DFT results

hexagonal GaGe (#194) | AM05 | energy of formation 0.2 eV per atom
PbHfSi3O9 (P-6c2) | DFT (PBEsol) | energy of formation -2.8 eV per atom
trigonal ordered Cd2PbSe0.5S2.5 (#156) | DFT (PBE) (remark: doubtful: it includes the strain energy of another functional's geometry) | energy of formation -0.5 eV per atom
monoclinic ordered Ta0.5Nb0.5P (#5) | DFT (PBEsol) | energy of formation -1.1 eV per atom
Ni2Pt (Immm) | DFT (PBE) (remark: doubtful: it includes the strain energy of another functional's geometry) | energy of formation 0.0 eV per atom
tetragonal Cd2SnSe3 (#139) | r2SCAN meta-GGA (remark: doubtful: it includes the strain energy of another functional's geometry) | energy of formation -0.6 eV per atom
tetragonal GeGa2Se2Te2 (#119) | DFT (PBE) | energy of formation -0.2 eV per atom
orthorhombic LiAlO2 (lithium aluminate) (#33) | DFT-LDA (remark: doubtful: it includes the strain energy of another functional's geometry) | energy of formation -3.0 eV per atom [expt.: LiAlO2 (P41212): formation enthalpy = -3.08 eV/atom (298 K, Kubaschewski's thermochemical tables)]